{"formula": "Fe4CoNi11", "sg": "P4/mmm", "xc": "EAM (force field)", "modulus of rigidity (Hill average) [GPa]": 68.36, "Young's modulus (Voigt–Reuss–Hill average) [GPa]": 179.4, "elastic modulus C11 [GPa]": 201.0, "elastic modulus C12 [GPa]": 139.2, "elastic modulus C13 [GPa]": 138.7, "elastic modulus C33 [GPa]": 200.4}
{"formula": "VSe2N3Cl2", "sg": "P-1", "xc": "PET-OMat-S+D3(BJ) (machine-learned potential)", "modulus of rigidity (Hill average) [GPa]": 11.74, "Young's modulus (Voigt–Reuss–Hill average) [GPa]": 28.90, "frequency of the highest optical mode at Γ in the computed cell [cm⁻¹]": 972.7, "Hill-averaged Poisson ratio": 0.231}
{"formula": "In₃Al₂N₂P₃", "sg": "R3m", "xc": "PET-OMat-S (machine-learned potential)", "modulus of rigidity (Hill average) [GPa]": 33.49, "Young's modulus (Voigt–Reuss–Hill average) [GPa]": 88.58, "elastic modulus C11 [GPa]": 138.4, "elastic modulus C12 [GPa]": 54.25, "elastic modulus C13 [GPa]": 48.04, "elastic modulus C33 [GPa]": 172.9}
{"formula": "KInH", "sg": "R3̄m", "xc": "PET-MAD-S 1.6 (machine-learned potential)", "modulus of rigidity (Hill average) [GPa]": 12.62, "Young's modulus (Voigt–Reuss–Hill average) [GPa]": 31.15, "elastic modulus C11 [GPa]": 42.30, "elastic modulus C12 [GPa]": 9.53, "elastic modulus C13 [GPa]": 9.19, "elastic modulus C33 [GPa]": 36.17}
{"formula": "B₄AlSb₂PAs₂", "sg": "Imm2", "xc": "PET-MAD-S 1.6 (machine-learned potential)", "modulus of rigidity (Hill average) [GPa]": 80.35, "Young's modulus (Voigt–Reuss–Hill average) [GPa]": 192.4, "frequency of the highest optical mode at Γ in the computed cell [cm⁻¹]": 645.2, "excess enthalpy over a mechanical mixture of Imm2 B₄AlP₃As₂ and Imm2 B₄AlSb₃As₂ [meV atom⁻¹]": 12.10, "Hill-averaged Poisson ratio": 0.198, "Vickers hardness (empirical model) [GPa]": 12.13}
{"formula": "Sr₄MgIn₃", "sg": "R3̄m", "xc": "PET-OMat-S (machine-learned potential)", "modulus of rigidity (Hill average) [GPa]": 12.66, "Young's modulus (Voigt–Reuss–Hill average) [GPa]": 32.57, "elastic modulus C11 [GPa]": 52.50, "elastic modulus C12 [GPa]": 15.24, "elastic modulus C13 [GPa]": 8.10, "elastic modulus C33 [GPa]": 60.51}
{"formula": "Cs2Rb2Cd4SbAs3", "sg": "I4mm", "xc": "GGA-PBEsol", "modulus of rigidity (Hill average) [GPa]": 12.76, "Young's modulus (Voigt–Reuss–Hill average) [GPa]": 31.85, "frequency of the highest optical mode at Γ in the computed cell [cm⁻¹]": 164.4, "excess enthalpy over a mechanical mixture of P4mm CsRbCd₂Sb₂ and P4mm CsRbCd₂As₂ [meV atom⁻¹]": 9.937, "Hill-averaged Poisson ratio": 0.248, "longitudinal wave velocity of the polycrystalline aggregate [km s⁻¹]": 2.629}
{"formula": "Fe₆Cr₂MoMn₃", "sg": "Immm", "xc": "PET-OMat-S (machine-learned potential)", "modulus of rigidity (Hill average) [GPa]": 71.84, "Young's modulus (Voigt–Reuss–Hill average) [GPa]": 187.4, "frequency of the highest optical mode at Γ in the computed cell [cm⁻¹]": 296.7, "excess enthalpy over a mechanical mixture of Fm3̄m Fe₂CrMn and Fm3̄m Fe₂MoMn [meV atom⁻¹]": 10.89, "Hill-averaged Poisson ratio": 0.304, "longitudinal wave velocity of the polycrystalline aggregate [km s⁻¹]": 5.553}
{"formula": "Rb₂K₂AuBr₂Cl", "sg": "P2/m", "xc": "DFT-LDA", "modulus of rigidity (Hill average) [GPa]": 8.65, "Young's modulus (Voigt–Reuss–Hill average) [GPa]": 22.90, "excess enthalpy over a mechanical mixture of P2/m Rb₄AuBr₂Cl and P2/m K₄AuBr₂Cl [meV atom⁻¹]": 5.634, "Hill-averaged Poisson ratio": 0.324, "longitudinal wave velocity of the polycrystalline aggregate [km s⁻¹]": 2.901, "transverse wave speed cT in a polycrystalline solid [km s⁻¹]": 1.482}
{"formula": "RbLi₂BiCl₆", "sg": "R3̄", "xc": "MACE-MPA-0 (machine-learned potential)", "modulus of rigidity (Hill average) [GPa]": 6.72, "Young's modulus (Voigt–Reuss–Hill average) [GPa]": 17.41, "elastic modulus C11 [GPa]": 29.33, "elastic modulus C12 [GPa]": 10.30, "elastic modulus C13 [GPa]": 7.63, "elastic modulus C33 [GPa]": 20.14}
{"formula": "Ca₃Mg₆SbP₂As₃", "sg": "P31m", "xc": "PET-OMAD-S+D3(BJ) (machine-learned potential)", "modulus of rigidity (Hill average) [GPa]": 38.88, "Young's modulus (Voigt–Reuss–Hill average) [GPa]": 94.49, "frequency of the highest optical mode at Γ in the computed cell [cm⁻¹]": 334.5, "excess enthalpy over a mechanical mixture of P3m1 CaMg₂PAs and P3m1 CaMg₂SbAs [meV atom⁻¹]": 4.553, "Hill-averaged Poisson ratio": 0.215, "longitudinal wave velocity of the polycrystalline aggregate [km s⁻¹]": 5.625}
{"formula": "K₂Al₂SeSTe₂", "sg": "C2", "xc": "PET-OMAD-S (machine-learned potential)", "modulus of rigidity (Hill average) [GPa]": 11.08, "Young's modulus (Voigt–Reuss–Hill average) [GPa]": 28.95, "frequency of the highest optical mode at Γ in the computed cell [cm⁻¹]": 411.9, "Hill-averaged Poisson ratio": 0.307, "longitudinal wave velocity of the polycrystalline aggregate [km s⁻¹]": 3.453, "transverse wave speed cT in a polycrystalline solid [km s⁻¹]": 1.823}
{"formula": "Nb2O5", "sg": "C2/m", "xc": "HSE", "modulus of rigidity (Hill average) [GPa]": 25.46, "Young's modulus (Voigt–Reuss–Hill average) [GPa]": 67.75, "Hill-averaged Poisson ratio": 0.330, "longitudinal wave velocity of the polycrystalline aggregate [km s⁻¹]": 5.303, "transverse wave speed cT in a polycrystalline solid [km s⁻¹]": 2.669, "Debye temperature from elastic constants [K]": 342.3, "lab value": "Nb2O5 (P2/m): shear modulus = 58.5 GPa (polycrystal, 295 K, sonic resonance), Poisson's ratio = 0.32 (polycrystal, 295 K, sonic resonance); Nb2O5 (phase not stated): Young's modulus = 150 GPa (ceramic, 293 K, hot pressed, approximate)"}
{"formula": "Ta₄VCrFe₂", "sg": "P4/mmm", "xc": "PET-OMat-S (machine-learned potential)", "modulus of rigidity (Hill average) [GPa]": 75.28, "Young's modulus (Voigt–Reuss–Hill average) [GPa]": 201.8, "frequency of the highest optical mode at Γ in the computed cell [cm⁻¹]": 305.6, "excess enthalpy over a mechanical mixture of Pm3̄m Ta₂CrFe and Pm3̄m Ta₂VFe [meV atom⁻¹]": 5.533, "Hill-averaged Poisson ratio": 0.340, "longitudinal wave velocity of the polycrystalline aggregate [km s⁻¹]": 4.847}
{"formula": "In₃GaTe₂Se₂", "sg": "Pm", "xc": "MACE-MPA-0+D3(BJ) (machine-learned potential)", "modulus of rigidity (Hill average) [GPa]": 13.61, "Young's modulus (Voigt–Reuss–Hill average) [GPa]": 34.41, "frequency of the highest optical mode at Γ in the computed cell [cm⁻¹]": 236.7, "excess enthalpy over a mechanical mixture of R3m In₃GaSe₄ and R3m In₃GaTe₄ [meV atom⁻¹]": 5.767, "Hill-averaged Poisson ratio": 0.264}
{"formula": "Ba₂MgAsSb", "sg": "Cmc2₁", "xc": "PET-MAD-S 1.6 (machine-learned potential)", "modulus of rigidity (Hill average) [GPa]": 19.96, "Young's modulus (Voigt–Reuss–Hill average) [GPa]": 49.82, "Hill-averaged Poisson ratio": 0.248, "longitudinal wave velocity of the polycrystalline aggregate [km s⁻¹]": 3.566, "transverse wave speed cT in a polycrystalline solid [km s⁻¹]": 2.064, "Debye temperature from elastic constants [K]": 208.2}